Calculated properties

1. trigonal Li$_{2}$ZrF$_{6}$, +1% biaxial strain in the (0001) plane: PBE0@PBE calculated band gap 10.28 eV
2. TiSi (Cmmm), -1.2% uniaxial strain along [001]: WC DOS within ~0.2 eV of E$_{F}$ 0.569 states/eV per atom, average v$_{F}$ 4.588 10⁵ m/s
3. BaAg$_{2}$S$_{2}$ (#164): GW (G₀W₀@PBE) calculated band gap 1.61 eV
4. CsCl-type AuLi (Pm-3m): revPBE (remark: doubtful) average v$_{F}$ 11.14 10⁵ m/s
5. ZrW2 (Fd-3m), +0.75% biaxial strain in the (001) plane: r2SCAN cell volume per atom 18.5 Å³/atom [measured: unstrained ZrW2 (Fd-3m): volume = 18.51 Å³/atom (diffraction)]
6. LiOH (#129): PBE0@PBE calculated lowest direct band-gap energy E$_{dir}$ 6.934 eV
7. Mn$_{3}$PdN (#115), on the lattice of Mn3AgN: r2SCAN DOS within ~0.4 eV of E$_{F}$ 0.409 states/eV per atom, largest atomic spin magnetic moment 3.739 Bohr magnetons
8. InTlSe$_{2}$ (#140), +1.5% biaxial strain in the (001) plane: LDA (001) out-of-plane strain -0.922 %
9. HfSeO, sheet, +1% biaxial strain in its plane: rVV10 strain energy 3.379 meV/atom, average in-plane stress σ$_{2D}$ (+ tensile, − compressive) 1.415 N/m
10. PdCoSi$_{4}$ (#166), at 16 GPa: PBEsol cell length a 3.757 angstrom, lattice parameter c 38.11 angstrom, density 5.939 g/cm³, mean nearest-neighbor separation 2.265 angstrom, mean distance d$_{avg}$ of the 8 nearest atoms from the Pd site 2.400 angstrom
11. MgZr$_{2}$O$_{5}$ (#63), +1.5% biaxial strain in the (001) plane, other dimensions held: PBEsol (remark: doubtful) orientationally averaged effective hole mass (harmonic average) 1.087 m_0
12. HfGe$_{3}$O$_{8}$ (#139), on the lattice of HfZr3O8: PBE (remark: doubtful) DOS within ~0.4 eV of E$_{F}$ 0.116 states/eV per atom
13. VTaSi$_{2}$ (#47), at 20 GPa: r2SCAN DOS within ~0.2 eV of E$_{F}$ 0.530 states/eV per atom
14. tetragonal zircon BiVO$_{4}$, +2.4% uniaxial strain along [110], other dimensions held: PBE mean nearest-neighbor separation 1.855 angstrom, minimum first-shell coordination distance d$_{min}$ of V 1.734 angstrom, longest V bond length in the first coordination shell 1.734 angstrom
15. TaN (#109), -2% biaxial strain in the (001) plane: r2SCAN orientationally averaged effective hole mass (harmonic average) 0.171 m_0, mean biaxial stress (tension positive) -19.09 GPa
16. SnCdS$_{2}$ (#123): LDA cell volume per atom 21.0 Å³/atom
17. CaMgTe2Se8 (I-4), at 2 GPa: PBEsol cell length a 6.246 angstrom, lattice parameter c 15.24 angstrom, density 5.314 g/cm³, mean nearest-neighbor separation 2.680 angstrom, minimum first-shell coordination distance d$_{min}$ of Se 2.654 angstrom, longest Se bond length in the first coordination shell 3.348 angstrom
18. BaSrZr$_{2}$O$_{6}$ (#123): HSE06@PBE calculated lowest direct band-gap energy E$_{dir}$ 5.402 eV
19. Bi2SSeTe, sheet: HSE03 (remark: doubtful) ionization potential 6.22 eV
20. Cr2OTeI2 (Pmm2): rev-vdW-DF2 cell volume per atom 25.3 Å³/atom
21. Ca2SnGeF8 (P4mm): optB86b-vdW calculated lowest direct band-gap energy E$_{dir}$ 3.836 eV
22. In$_{2}$Ga$_{2}$SbAs$_{3}$ (#160): PET-OMat-S (machine-learned potential) incompressibility 47 GPa
23. Ca2CdZn2O5 (R3m): LDA (remark: doubtful: it includes the strain energy of another functional's geometry) E$_{form}$ -1.98 eV per atom
24. MgGaAlO$_{4}$ (#74), -1.6% uniaxial strain along [100]: PBE+D4 (remark: doubtful) orientationally averaged effective hole mass (harmonic average) 1.667 m_0